First-principles data

Ga(NO2)3 (R-3c, #167) | r2SCAN | cell volume per atom 17.2 A^3/atom
Cs2TeSe3 (P213, #198) | r2SCAN+rVV10 | cell volume per atom 35.4 A^3/atom
Ba2AgTaO5 (Cmmm) | r2SCAN | cell volume per atom 16.2 A^3/atom
Y7Cu16Sc8BTe32 (Cm, #8) | HSEsol | cell volume per atom 26.4 A^3/atom
Cd8Sb2Te5 (C2/c, #15) | r2SCAN+rVV10 | cell volume per atom 33.1 A^3/atom
Tl5Te3 (I4/mcm) | r2SCAN+rVV10 | cell volume per atom 31.7 A^3/atom [lab value: volume = 31.44 Å³/atom (diffraction)]
KScZr2O2N2 (R3m) | r2SCAN | cell volume per atom 12.9 A^3/atom
Cs (cesium) (Im-3m, #229), ISPIN = 1 | r2SCAN+rVV10 | cell volume per atom 117.1 A^3/atom [lab value: Cs (Im-3m): volume = 111.66 Å³/atom (78 K, diffraction)]